Experiment gives LaFeO3 (orthorhombic, Pnma) a density of 6.63 g/cm³. Calculations on LaFeO3 in #167 with PBEsol yield a ρ_calc of 7.213 g/cc, a mean distance to the closest neighbouring atom of 2.035 Å, a unit cell dimension a of 5.439 Å, a c-axis length of 13.09 Å and a minimum distance from Fe to any other atom of 1.931 Å. Calculations on Ti2CrN3 in P-3m1 (+6.75% shear strain between [1-100] and [0001]) with WC yield a total magnetic moment per atom of 0.4 μB per atom. With optB88-vdW, we obtain for HfNiTi2Si4 in #123 an electronic DOS in a window of about ±0.2 eV centered on the Fermi energy of 0.590 states/eV per atom. With HSE06@PBE, we obtain for Cs2Se in #194 (pressurized to 2 GPa) a computed electronic band gap of 3.1 eV. With PBE+D3(BJ), we obtain for ZrTiSe4 in P2/m (-0.75% biaxial strain in the (100) plane) an E_strain of 1.147 meV atom⁻¹ and a half-trace of the in-plane stress tensor (compression negative) of -0.983 GPa. With GFN1-xTB (tight binding), we obtain for ordered Sn0.125Si0.375Ge0.5 in #115 a relative energy E_rel (reference: I212121 ordering) of 13.33 meV atom⁻¹. With PBEsol, we obtain for CoPd3Si4 in #6 a unit cell dimension a of 5.468 Å, a lattice parameter b of 3.341 Å, a c-axis length of 6.002 Å, a ρ_calc of 7.430 g/cc, a mean distance to the closest neighbouring atom of 2.352 Å and a cell angle beta (conventional cell) of 90.34 deg. In experiments on GeTe (R3m), the transverse speed of sound is 1.74 km/s (polycrystal, 300 K, resonant ultrasound) and the Debye temperature is 166 K (calorimetric, from liquid-helium-range heat capacity). In experiments on GeTe (rhombohedral, R3m), the longitudinal speed of sound is 3.384 km/s (ceramic, 300 K, ultrasonic flaw detector). Calculations on cubic GeTe in Fm-3m with LDA yield a vL (polycrystal) of 4.310 km s⁻¹, a polycrystalline transverse sound velocity of 2.671 km s⁻¹ and a Debye temperature derived from elastic moduli of 300.1 K. With r2SCAN, we obtain for GeHf2C2Sn in #44 (remark: doubtful: it includes the strain energy of another functional's geometry) a formation energy from the elements of 0.0 eV/atom. With LDA, we obtain for SrFeCO2 in #123 an electronic DOS in a window of about ±0.2 eV centered on the Fermi energy of 0.395 states/eV per atom, a spin polarization P close to the Fermi level of -3.98 % and a maximum site-projected spin moment of 1.754 μ_B. Experimentally, Al0.5In0.5P (alloy, F-43m) has a smallest direct gap of 2.61 eV (film, 6e+17 carriers per cm³, p-type cladding layer in laser structure, photoreflectance). Calculations on InAlP2 in P-4m2 (-1% uniaxial strain along [001]) with B3PW91 yield a computed electronic band gap of 2.8 eV. Calculations on Rb4CuSbBr3 in #187 with RPBE yield an electronic DOS in a window of about ±0.2 eV centered on the Fermi energy of 0.326 states/eV per atom. With MACE-MPA-0 (machine-learned potential), we obtain for MgBe4Au3 in #146 a single-crystal elastic constant C44 of 29.61 GPa, a VRH Poisson's ratio of 0.401, a vL (polycrystal) of 4.019 km s⁻¹, a polycrystalline transverse sound velocity of 1.634 km s⁻¹ and a Debye temperature derived from elastic moduli of 233.8 K. With PBEsol, we obtain for Hg4S3Te in P-4m2 (Pmm2 order) an atomic volume of 28 Å³/atom. Calculations on Nb3V3S8 in #6 ((100) plane strained biaxially by +2.4%) with MACE-MPA-0 (machine-learned potential) yield an atomic volume of 19 Å³/atom. In experiments on MgO (Fm-3m), the volume is 9.44 Å³/atom (diffraction). With LDA, we obtain for rocksalt MgO an atomic volume of 9 Å³/atom. With HSE06@PBE, we obtain for calcite-type NaNO3 ((0001) plane strained biaxially by -0.75%) a computed electronic band gap of 5.2 eV. Calculations on Ca2F3Cl in #160 with PET-MAD-S 1.6 (machine-learned potential) yield an atomic volume of 17 Å³/atom. Calculations on gamma-Co2SiO4 (+3% biaxial (001) strain at constant perpendicular cell length) with SevenNet-l3i5 (machine-learned potential) yield an E_strain of 18.23 meV atom⁻¹ and a half-trace of the in-plane stress tensor (compression negative) of 9.112 GPa. With PBE, we obtain for ordered TiHg0.5Cd0.5 in #225 (fixed Mn2HgCd cell) a mean distance to the closest neighbouring atom of 2.852 Å and an average distance from the Ti site to its 8 nearest neighbors of 2.852 Å. With PBE, we obtain for HgIn2As2Br2 in #5 an atomic volume of 35 Å³/atom. With r2SCAN, we obtain for ordered Cd0.75Hg0.25Te in #160 a CBM effective mass of 0.05 m0. Calculations on MgTaNbO6 in P-421m (-3.6% biaxial strain in the (001) plane) with PBEsol yield an E_strain of 32.20 meV atom⁻¹ and a half-trace of the in-plane stress tensor (compression negative) of -12.64 GPa. With PBE, we obtain for MnFe4Pt2Ni3 in #6 (-0.5% strain applied along the [010] axis) an atomic volume of 13 Å³/atom.